Formula & Symmetry & Case & Theory & Remark & Result & experimental value \\
\hline
tetragonal La2SbF2Cl & P4mm & - & DFT (PBE) & - & volume 23 Å³/atom & - \\
orthorhombic HfZrTi2Ge4 & Pmm2 & 1/1 superlattice & rev-vdW-DF2 & - & density of states within about 0.4 eV of the Fermi level 0.525 states/eV per atom & - \\
InGaNAs & Pm & 1 + 1 superlattice & DFT (PBEsol) & - & volume 19 Å³/atom & - \\
tetragonal Ti2PdPtGeSi & P-4m2 & 2/2 superlattice & PET-MAD-S 1.6+D3(BJ) (machine-learned potential) & - & formation energy -0.8 eV/atom & - \\
Sn2Ge2S4Se3Te & P3m1 & 2 + 2 superlattice & DFT (LDA) & - & density of states within about 0.4 eV of the Fermi level 0.289 states/eV per atom & - \\
InGaTe2 & - & sheet, two layers, turned 180°, Te over In & PET-OMAD-S+D3(BJ) (machine-learned potential) & - & binding energy of the two layers 0.497 J/m² & - \\
orthorhombic TiVSiGe & Pmmn & 1/1 superlattice & DFT (r2SCAN) & - & formation energy -0.4 eV/atom & - \\
C15 HfNi2 & Fd-3m & - & LAK & - & computed band gap 0.0 eV & - \\
rhombohedral GaAlSb2 & R3m & - & DFT (PBE) & - & volume 30 Å³/atom & - \\
rhombohedral SnPbZrRuO6 & R3m & 1/1 superlattice & DFT (r2SCAN) & - & magnetic moment 0.2 μB/atom & - \\
rhombohedral Cs2Pb2Br3Cl3 & R-3m & 1/1 superlattice & DFT (PBEsol) & - & density 4.511 g/cm³; mean distance to the nearest neighbour 3.095 Å; lattice constant a 8.116 Å; lattice constant c 19.87 Å; mean distance from Cl to its 2 nearest neighbours 2.806 Å; mean distance from Br to its 2 nearest neighbours 2.935 Å & - \\
Pt3SnPbTeS & R3m & 1 + 1 superlattice & SCAN & doubtful: it includes the strain energy of another functional's geometry & formation energy -0.3 eV/atom & - \\
CsCl-type cesium bromide & - & - & PBE0@PBE & - & computed band gap 6.3 eV & band gap = 7.3 eV \\
cubic Ni2AgSn & Fm-3m & - & DFT (r2SCAN) & - & density of states within about 0.4 eV of the Fermi level 0.525 states/eV per atom & - \\
AgPt & Pmmn & 4 + 4 superlattice & DFT (PBE) & - & density 15.22 g/cm³; mean distance to the nearest neighbour 2.818 Å; lattice constant a 2.834 Å; lattice constant b 3.987 Å; lattice constant c 11.70 Å; mean distance from Ag to its 12 nearest neighbours 2.884 Å & - \\
cadmium iodide (CdI2) & - & nanosheet, bilayer, one layer rotated by 180°, I over deeper-lying I & hybrid DFT (HSE06) & - & ionization potential 7.1 eV & - \\
rhombohedral HfSnCO & R3m & - & DFT (r2SCAN) & - & density 7.933 g/cm³; mean distance to the nearest neighbour 2.222 Å; lattice constant a 3.305 Å; lattice constant c 21.59 Å; mean distance from Sn to its 6 nearest neighbours 2.828 Å & - \\
NiClBr & - & nanosheet, two monolayers stacked with a 180° twist, chlorine above nickel & LDA (VWN)+U & - & largest spin moment on one atom 1.665 μB & - \\
ScGaS3 & - & nanosheet, two stacked monolayers, same orientation, sulfur above deeper-lying sulfur & PBE+D3(BJ) & - & lattice constant a 3.693 Å; mean distance to the nearest neighbour 2.340 Å; height between the outermost atoms 15.07 Å; spacing of the two layers' centres 9.042 Å & - \\
trigonal CdHgZn2S2Se2 & P3m1 & 2/2 superlattice & DFT (LDA) & - & electron effective mass 0.06 m_e & - \\
orthorhombic In3AlAs4 & Amm2 & - & r2SCAN+D4 & - & electron effective mass 0.03 m_e & - \\
PtSSe & - & nanosheet, two monolayers stacked with a 180° twist, selenium above sulfur & PBE+D3(BJ) & - & lattice constant a 3.619 Å; mean distance to the nearest neighbour 2.442 Å; height between the outermost atoms 8.698 Å; spacing of the two layers' centres 6.125 Å & - \\
trigonal YAl2Ge2 & P-3m1 & - & DFT (PBEsol) & - & volume 20 Å³/atom & volume = 20.52 Å³/atom (diffraction) \\
TaWMo4 & Cmmm & 1 + 1 superlattice & PET-MAD-S 1.6 (machine-learned potential) & - & volume 16 Å³/atom & - \\